Task: estimate the r²SCAN+D3(BJ)-ATM+SOC result for BiSb3STe5 in Pm, no. 6 (remark: doubtful: the gap is so narrow that the bands may be crossed or inverted).
Answer: calculated energy band gap 0.07 eV

Task: estimate the HISS result for BaPdZn2Si in I4mm, no. 107.
Answer: DOS within ~0.2 eV of EF 0.379 states/eV per atom

Q: What does PET-OMat-S (machine-learned potential) give for CdMoN2 in P63mc (on the lattice of ZnMoN2) (remark: without LO-TO splitting)?
A: The highest-frequency Γ mode without LO–TO splitting is 951 cm^-1.

Task: estimate the DFT (r2SCAN) result for SrCaYAgSe4 in P2/m (+1.6% biaxial strain in the (001) plane) (remark: without LO-TO splitting).
Answer: highest-frequency Γ mode without LO–TO splitting 221 cm^-1

Task: estimate the DFT (r2SCAN) result for Ta4Nb3 in P6/mmm, no. 191 (biaxial ε∥ = -2.4%, (0001) plane).
Answer: cell volume per atom 17.9 Å^3/atom

Q: What does DFT (r2SCAN) give for BeZnCd2SeTe3 in Amm2, no. 38?
A: The calculated energy band gap is 1.21 eV.

Q: What does AM05 give for IrRh3 in P-6m2, no. 187?
A: The formation energy from the elements is 0.04 eV per atom.

Experimentally, GeO2 (P42/mnm) has a static permittivity of 14.5 (single crystal, in the basal plane, infrared reflectance).
Q: What does SG4 give for quartz-type germanium dioxide?
A: The ε(0) is 6.3.

Task: estimate the HSE03 result for ordered Bi2S2.5Te0.5 in C2/m, no. 12.
Answer: average electron effective mass 0.20 m_0

Q: What does DFT (LDA) give for ScRhSi in P-62m, no. 189?
A: The DOS within ~0.2 eV of EF is 0.382 states/eV per atom.

Task: estimate the PET-OMat-S (machine-learned potential) result for ordered Sn0.2Ge0.2Si0.6 in R3m, no. 160.
Answer: lowest zone-centre optic mode frequency (negative when imaginary) 47.73 cm^-1

Task: estimate the rVV10 result for Ag2HfI6 in R-3, no. 148.
Answer: lowest zone-centre optic mode frequency (negative when imaginary) 16.75 cm^-1